{"compound": "NbW7", "space_group": "P4/mmm, no. 123", "system": "at 4 GPa", "method": "OFR2", "volume [Å³ per atom]": 15.7}
{"compound": "Sr5Ag", "space_group": "P4/mmm, no. 123", "method": "PBEsol", "elastic constant C33 [GPa]": 24.46, "elastic constant C44 [GPa]": 12.85, "Poisson's ratio (Hill average)": 0.259, "longitudinal speed of sound in a polycrystal [km/s]": 2.883, "transverse speed of sound in a polycrystal [km/s]": 1.645, "elastic Debye temperature [K]": 154.9}
{"compound": "hexagonal Al4SiC4", "system": "at 4.5 GPa", "method": "r2SCAN", "volume [Å³ per atom]": 10.9, "observed": "Al4SiC4 (P63mc) at ambient pressure: volume = 11.20 Å³/atom (298 K, diffraction)"}
{"compound": "C14H20CuF12N2O2", "space_group": "P2/c, no. 13", "method": "PBEsol+SOC", "net moment [μB per atom]": 0.02}
{"compound": "PtAu4Zn4", "space_group": "I4/mmm", "method": "PET-MAD-S 1.6 (machine-learned potential)", "remark": "without LO-TO splitting", "top optical phonon [cm⁻¹]": 167}
{"compound": "C3H9ClSn", "space_group": "P2_1/m, no. 11", "method": "rVV10", "theoretical smallest direct gap [eV]": 4.328}
{"compound": "C20H17ClN2O4", "space_group": "P1", "system": "at 3 GPa", "method": "PET-OMat-S+D3(BJ) (machine-learned potential)", "volume [Å³ per atom]": 8.5, "observed": "C20H17ClN2O4 (P1) at ambient pressure: volume = 10.29 Å³/atom (296 K, diffraction)"}
{"compound": "Ca5Au4Pb", "space_group": "P4/mmm, no. 123", "method": "MS-B86bl", "remark": "doubtful", "density of states within about 0.2 eV of the Fermi level [states/eV per atom]": 0.527}
{"compound": "Na2TaBiS6", "space_group": "R-3, no. 148", "method": "MACE-MPA-0 (machine-learned potential)", "lowest optical phonon at the zone centre (negative if imaginary) [cm⁻¹]": -64.08}
{"compound": "La2AlO2", "space_group": "I4/mmm, no. 139", "system": "on the lattice of La2InO2", "method": "PBEsol", "density of states within about 0.2 eV of the Fermi level [states/eV per atom]": 1.016}
{"compound": "MgYIr4", "space_group": "F-43m, no. 216", "method": "HSE12s", "theoretical band gap [eV]": 0.00}
{"compound": "LaScOSe2", "space_group": "P4/nmm", "method": "r2SCAN", "hole mass (harmonic mean over directions) [m_e]": 0.709}
{"compound": "arsenic(II) sulfide", "space_group": "C2/c, no. 15", "system": "at 4.5 GPa", "method": "rev-vdW-DF2", "longest distance from As to its first shell of neighbours [Å]": 2.283, "change in volume [%]": -16.24}
{"compound": "In5AlP5Sb", "space_group": "Pmm2, no. 25", "system": "-2% uniaxial strain along [100]", "method": "HSE06", "theoretical smallest direct gap [eV]": 0.922}
{"compound": "VMn3Se6", "space_group": "R-3", "system": "+1.6% biaxial strain in the (0001) plane", "method": "PBEsol+DMFT", "largest lasting moment of a d shell in the paramagnet [μB]": 4.148, "largest instantaneous moment of a d shell [μB]": 4.240}
{"compound": "Mg2CdHg2Te5", "space_group": "C2221", "method": "r²SCAN+rVV10", "theoretical band gap [eV]": 1.04}
{"compound": "MnAgCu2", "space_group": "R-3m, no. 166", "method": "PBEsol", "theoretical band gap [eV]": 0.00}
{"compound": "TiPt7", "space_group": "I4/mmm, no. 139", "method": "r2SCAN", "volume [Å³ per atom]": 15.2}
{"compound": "C8H5ClN4", "space_group": "P-1, no. 2", "system": "at 3 GPa", "method": "HSE06+D3(BJ)", "remark": "doubtful: the cell isn't fully relaxed", "theoretical band gap [eV]": 3.45}
{"compound": "MnFeO2F2", "space_group": "Pmc2_1, no. 26", "method": "r2SCAN", "largest spin moment on one atom [μB]": 4.070}
{"compound": "Ti6CoCu", "space_group": "I4/mmm", "method": "HSE06", "lowest optical phonon at the zone centre (negative if imaginary) [cm⁻¹]": 127.6}
{"compound": "BaBi2HfO6", "space_group": "R3, no. 146", "system": "+1.5% shear strain between [0001] and [1-100]", "method": "HSE06", "remark": "doubtful", "mean electron mass [electron masses]": 0.98}
{"compound": "C6H6O7", "space_group": "P2_12_12_1, no. 19", "system": "at 1 GPa", "method": "r²SCAN+D3(BJ)", "volume [Å³ per atom]": 8.8, "observed": "C6H6O7 (P212121) at ambient pressure: volume = 9.64 Å³/atom (292 K, diffraction)"}
{"compound": "Ga4Se3S2", "space_group": "C2/m, no. 12", "method": "LAK", "density of states within about 0.2 eV of the Fermi level [states/eV per atom]": 0.184}
{"compound": "Mn3FeIr12", "space_group": "Im-3m, no. 229", "method": "PBEsol", "lattice constant a [Å]": 7.547, "density [g/cm³]": 19.53, "mean distance to the nearest neighbour [Å]": 2.664}
{"compound": "TiMoReS6", "space_group": "P3m1", "system": "on the lattice of TiMoReSe6", "method": "HSE06", "remark": "doubtful", "density of states within about 0.2 eV of the Fermi level [states/eV per atom]": 0.271, "spin polarisation near the Fermi level [%]": 35.58, "largest spin moment on one atom [μB]": 0.185}
{"compound": "C16H20S2", "space_group": "P-1, no. 2", "system": "at 1 GPa", "method": "r²SCAN+D3(BJ)", "remark": "without LO-TO splitting", "top optical phonon [cm⁻¹]": 3212}
{"compound": "CB4Cl6O", "space_group": "R3m, no. 160", "system": "at 1 GPa", "method": "HSE06+BSE", "remark": "doubtful: the result may have an error that comes from the set-up or the analysis", "energy of the lowest bright exciton [eV]": 3.381}
{"compound": "Ta6WMo5", "space_group": "Immm, no. 71", "method": "HSEsol", "volume [Å³ per atom]": 16.2}
{"compound": "In2ZrCl6", "space_group": "P-31m, no. 162", "method": "r2SCAN", "remark": "doubtful: it includes the strain energy of another functional's geometry", "energy of formation [eV per atom]": -1.59}
{"compound": "TaOsAgO6", "space_group": "P312", "system": "-1% biaxial strain in the (0001) plane", "method": "OFR2", "density of states within about 0.2 eV of the Fermi level [states/eV per atom]": 0.339, "spin polarisation near the Fermi level [%]": 71.71, "largest spin moment on one atom [μB]": 1.361}
{"compound": "C3H12AlN", "space_group": "R3m, no. 160", "method": "HSE06+D3", "remark": "doubtful", "hole mass (harmonic mean over directions) [m_e]": 3.598}